Formula; Space group; Functional; Volume [Å³ per atom]; lab value
Mg5SiP2; C2/c; r²SCAN+rVV10; 21; -
Ru2IrO6; P2_1/c; r2SCAN meta-GGA; 11; -
Ti4RuGe; F-43m; r2SCAN meta-GGA; 17; -
Sc3Ti12MnC16; Im-3m; r2SCAN meta-GGA; 10; -
hexagonal YGaO3; P6_3cm; r2SCAN meta-GGA; 12; -
RhOF; Pnma; r2SCAN meta-GGA; 11; -
ZnB4Sb3; Cmcm; r²SCAN+rVV10; 16; -
TiSiOF6; R3m; r²SCAN+rVV10; 14; -
AgSn2Bi3; P3m1; r²SCAN+rVV10; 32; -
NbCo2; Immm; vdW-DF-cx; 13; NbCo2 (Fd-3m): volume = 12.95 Å³/atom (diffraction)
NbOF; P4/mmm; r2SCAN meta-GGA; 15; -
MgHfAl; P4/mmm; r2SCAN meta-GGA; 20; -